Computed values

compound  space group  functional  result  measured
WMoO6  P21  DFT (PBEsol)  bulk modulus 48 GPa  -
orthorhombic tridymite (SiO2)  C2221  HSE06+D3(BJ)  calculated minimum vertical band gap 7.431 eV  SiO2 (P42/mnm): optical gap = 8.75 eV (single crystal, 290 K, optical absorption threshold)